Computed values

crystal, symmetry, system, functional, remark, result, experiment
rock-salt manganous oxide (001) surface, Fm-3m, 10.8 Å thin film, optB88-vdW, not the ground state, magnetic moment per atom 2.41 μ_B/atom, -
NiLiOS (11-20) surface, P3m1, 4.5 Å thin film, BLYP, -, theoretical bandgap 0.00 eV, -
AlVC2, P63mc, "(10-10) surface, 11.4 Å film", MACE-MPA-0 (machine-learned potential), -, surface energy γ 1.71 J m⁻², -
fluorite-type Sn2Pt, Fm-3m, "neutral vacant tin site (Vac_{Sn}), Sn-rich environment, 24 atoms per supercell", PET-OMat-S (machine-learned potential), -, formation energy E_f 0.73 eV, -
cubic CsO4Cl, F-43m, "(001) surface, 16.2 Å film", r²SCAN, -, theoretical smallest valence-to-conduction band gap at the same k-point 6.277 eV, -
GaIn4P2As3, Imm2, -, PET-OMat-S (machine-learned potential), -, bulk elastic modulus 54 GPa, -
Al4SiO8, C2/m, -, LDA, -, theoretical bandgap 4.45 eV, "Al4SiO8 (mullite, Pbam): band gap 7.7 eV (single crystal, electron energy loss)"
Sn2Ti2AsSe7, P3m1, two solute atoms far from each other, PET-MAD-S 1.6 (machine-learned potential), doubtful: it includes the strain energy of another functional's geometry, pair interaction energy (negative = attractive) -0.044 eV, -
SiGeC2, P-4m2, -, PET-OMAD-S (machine-learned potential), -, volume per atom 11.1 Å^3/atom, -
indium lithium oxide (InLiO), P4/mmm, -, PW91, doubtful: it includes the strain energy of another functional's geometry, E_form -1.17 eV/atom, -
scandium iridium silicide (Sc4Ir7Si6), Im-3m, -, PBEsol, -, electronic DOS in a window of about ±0.4 eV centered on the Fermi energy 0.444 states/eV per atom, -
Mg2SnO4 (magnesium orthostannate), Pbam, "(100) surface, 5.2 Å thin film", HSE06, -, ionization potential (IP) 7.72 eV, -
LaNaOSe, R3m, "neutral copper interstitial (Cu_{i}), pure-element reservoirs, 28-atom supercell", PBE, -, formation energy E_f 2.22 eV, -
C54 TiSi2, Fddd, -, PBEsol, -, electronic DOS in a window of about ±0.2 eV centered on the Fermi energy 0.373 states/eV per atom, -
Mg3SSe2 (10-10) surface, P-3m1, 13.1 Å thin film, r²SCAN, -, surface energy γ 1.11 J m⁻², -
PtSnS2Se2, P3m1, -, LDA, -, theoretical maximum gap around the Fermi energy 0.262 eV; theoretical E_gap (HOMO-LUMO) 0.262 eV, -
intermetallic Fe4Ni3 (110) surface, C2/m, 11.8 Å thin film, PBE, -, magnetic moment per atom 1.79 μ_B/atom, -
Zr3Hf2SiCN3, Imm2, -, PET-MAD-S 1.6 (machine-learned potential), doubtful: the cell and its end members may not have kept one structure, mixing energy relative to Hf2Zr3C2N3 and Hf2Zr3Si2N3 in the Immm structure 33.95 meV atom⁻¹, -
Mg3P2, Ia-3, -, LDA, -, E_form -0.69 eV/atom, "formation enthalpy -464.6 kJ/mol (298 K, relative to white phosphorus)"
CoSi2 (cobalt disilicide), -, "(111)-oriented film, ca. 9 Å thick, outermost silicon exchanged for tungsten", PBEsol, -, vacuum work function 4.36 eV, -
TaW2N3, R32, -, MACE-MPA-0 (machine-learned potential), -, Voigt–Reuss–Hill shear modulus 165.3 GPa; Young's modulus E in the Hill approximation 441.2 GPa; frequency of the highest optical mode at Γ in the computed cell 508.8 cm-1; mixing energy relative to WN and TaN in the P-6m2 structure 11.22 meV atom⁻¹, -
intermetallic AuCuSn2 (10-10) surface, P-3m1, 14.7 Å thin film, PBE+D3, -, vacuum work function 4.23 eV, -
scandium indium nitride (Sc2InN3), P-3m1, "(10-10) surface, 8.4 Å thin film", PBEsol, -, ionization potential (IP) 3.72 eV, -
GeSiO4 (100) surface, Pmn21, 8.3 Å thin film, revPBE+D3(BJ), doubtful: it includes the strain energy of another functional's geometry, surface energy γ 2.52 J m⁻², -
rhombohedral Sb2Se3, R-3m, "sheet, 2 layers", LDA, -, ionization potential (IP) 5.22 eV, "Sb2Se3 (orthorhombic, Pbnm setting, Pnma): ionisation energy 5.13 eV ((100) face, XPS valence band edge and secondary electron cut-off)"
SnGe4Se2Te3 (010) surface, Cm, 8.2 Å thin film, PBEsol, -, electron affinity χ 4.14 eV, -
tin silicide (SnSi3), P1, "boron incorporated on the silicon sublattice (B_{Si}) (site 9 of 9), site fraction 1/18", r²SCAN, -, electronic DOS in a window of about ±0.4 eV centered on the Fermi energy 0.083 states/eV per atom, -
gallium aluminum phosphide (GaAlP2), Pmn21, -, MACE-MPA-0+D3(BJ) (machine-learned potential), -, E_form -0.49 eV/atom, -
BP (boron monophosphide), Fm-3m, -, GFN1-xTB (tight binding), -, volume per atom 10.6 Å^3/atom, BP (F-43m): volume 11.68 Å³/atom (diffraction)
ZrO2, Pca21, "(100) surface, 10.5 Å film", rSCAN, doubtful: a label or description may not fit the structure that was computed, electron affinity χ 3.73 eV, ZrO2 (phase not stated): electron affinity 2.4 eV
Mg4SnSi3N8, R3m, -, PBE, -, bulk elastic modulus 135 GPa, -
cesium rubidium chloride (CsRbCl2), P4/mmm, "(110) surface, 10.1 Å thin film", HSE06@PBE, -, electron affinity χ 0.95 eV, -